Mg4TaPN6 [Cm] was studied in r2SCAN, where its hole eff. mass (directional harmonic avg.) equals 1.675 mₑ.
Within HSE06, Ta8MnMo [P-1] (at 5 GPa) is found to have a calculated electronic band gap of 0.00 eV.
Within r2SCAN, AlMoPt6 [P4/mmm] is found to have an electronic density of states near the Fermi level (within about 0.2 eV) of 0.744 states/eV per atom.
Within PBEsol, ScRhPt2 [P4/mmm] (-1% uniaxial strain along [100]) (remark: without LO-TO splitting) is found to have a top zone-centre optical mode of 247 cm-1.
Ca3InO [Pm-3m] was studied in PET-OMAD-S (machine-learned potential) (remark: without LO-TO splitting), where its top zone-centre optical mode equals 267 cm-1.
SnTe3 [P4/mmm] was studied in PET-OMat-S (machine-learned potential) (remark: without LO-TO splitting), where its top zone-centre optical mode equals 113 cm-1.
Within PBEsol, lanthanum sulfide chloride (LaSCl) [Pnma] is found to have a static ε_r of 19.9.
Within PBEsol, Nb2TiAu2 [I4/mmm] is found to have a minimum optical phonon frequency ω_min at the Γ point (imaginary modes negative) of 96.83 cm-1, a phonon-limited in-plane resistivity ρ_ab at 300 K of 32.56 μΩ cm, a c-axis ρ_e-ph at 300 K of 66.75 μΩ cm, an electron-phonon mass enhancement parameter λ of 0.595 and an electron mean free path (EMFP) at 300 K of 3.107 nm.
MgPtP [P-6m2] was studied in optB88-vdW, where its electronic density of states near the Fermi level (within about 0.2 eV) equals 0.337 states/eV per atom and its Fermi-surface average of v_F equals 8.212 10⁵ m/s.
Mg6PdIn2 [P-62m] was studied in MS1, where its electronic density of states near the Fermi level (within about 0.2 eV) equals 0.335 states/eV per atom.
rutile molybdenum dioxide [P42/mnm] was studied in PBEsol, where its mean atomic volume equals 11.2 Å3/atom. When MoO2 (P42/mnm) is measured, the volume is 11.02 Å³/atom (diffraction).
Within HSE06, IrPtRh2 [P2/m] is found to have a mean atomic volume of 14.0 Å3/atom.
Cu2CdSiS2Se2 [Fmm2] (at 1 GPa) was studied in r2SCAN, where its mean atomic volume equals 20.4 Å3/atom.
Ta6Zn2AlIn3 [I4mm] was studied in r2SCAN, where its minimum optical phonon frequency ω_min at the Γ point (imaginary modes negative) equals 59.77 cm-1.
Within SevenNet-l3i5 (machine-learned potential), Hf2ZrNbN4 [Pmmm] is found to have a formation energy from the elements of -1.57 eV/atom.
Fe3Ni3Ga2 [Fmmm] was studied in HSEsol (remark: doubtful: it relaxed to a cell whose proportions differ from the given one's by over 8%), where its electronic density of states near the Fermi level (within about 0.4 eV) equals 0.302 states/eV per atom, its spin polarization P close to the Fermi level equals -20.61 %, its largest local spin magnetic moment μ_spin equals 3.296 μB and its alloy formation enthalpy from the Pm-3m parent compounds Fe3Ga and Ni3Ga equals -43.02 meV/atom.